tetragonal Cu7 Fe1 (I4/mmm) | HSEsol | near-Fermi-level density of states (DOS, window half-width ≈ 0.2 eV) 0.189 states/eV per atom | spin polarization near the Fermi level 9.19 % | maximum spin magnetic moment on a single atom 3.419 μB
half-Heusler NiMnSb (F-43m), +1.5% biaxial strain in the (001) plane | WC | near-Fermi-level density of states (DOS, window half-width ≈ 0.2 eV) 0.248 states/eV per atom | mean Fermi speed 8.043 10⁵ m/s | spin polarization near the Fermi level 95.84 % | maximum spin magnetic moment on a single atom 3.592 μB [measured: unstrained NiMnSb (F-43m): ordered moment = 3.85 μB (for Mn, XMCD sum rules)]